Computed values

| Formula | Space group | System | Theory | Remark | Result | measured |
|---|---|---|---|---|---|---|
| BaAl2Cd2 | I4/mmm | - | rev-vdW-DF2 | - | volume per atom 26 Å³/atom | - |
| NaInAs2O7 | C2 | - | SevenNet-l3i5 (machine-learned potential) | - | volume per atom 14 Å³/atom | NaInAs2O7 (C2/c): volume = 13.10 Å³/atom (293 K, diffraction) |
| AuCuGa2O4 | P-6m2 | P = 4 GPa | HSE06 | - | volume per atom 11 Å³/atom | - |
| PdAgSn4 | P4/mmm | - | r²SCAN | - | DOS near EF (about ±0.4 eV) 0.422 states/eV per atom | - |
| In3Al2P4Sb | Imm2 | - | r²SCAN | - | softest optical mode frequency at q = 0 (negative if unstable) 45.98 cm^-1 | - |
| Cd3ZnS4 | R3m | - | DD-RSH-CAM | - | calculated electronic band gap 2.9 eV | - |
| Zr2PdPt3Al2 | P3m1 | - | HISS | - | volume per atom 17 Å³/atom | - |
| Ta6CN5 | Amm2 | - | HSEsol | - | volume per atom 11 Å³/atom | - |
| NbMo3 | Immm | - | HSE03 | - | volume per atom 16 Å³/atom | - |
| AlBN2 | R3m | strained +1.5% in shear between [1-100] and [0001] | G0W0+BSE | - | refractive index n at 589 nm with electron-hole interaction 2.232 | - |
| Na2Be2SbAs | P-6m2 | 1 + 1 superlattice | HSE06 | - | calculated electronic band gap 1.3 eV | - |
| La2SbTe | P4/mmm | - | MS0 | - | calculated electronic band gap 0.0 eV | - |
| PtLiAgSb | F-43m | - | LAK | - | DOS near EF (about ±0.2 eV) 0.289 states/eV per atom; Fermi-surface average of vF 8.599 10⁵ m/s | - |
| Cd3Hg3S4Te2 | P3m1 | - | PBEsol | - | bulk elastic modulus 52 GPa | - |
| Ta3Sb | Pm-3n | - | r²SCAN | - | heat of formation -0.2 eV/atom | - |
| Au2GeSSe2 | Cmc21 | - | PBEsol | doubtful | mean electronic dielectric constant ε∞ 8.051; mean long-wavelength refractive index 2.837 | - |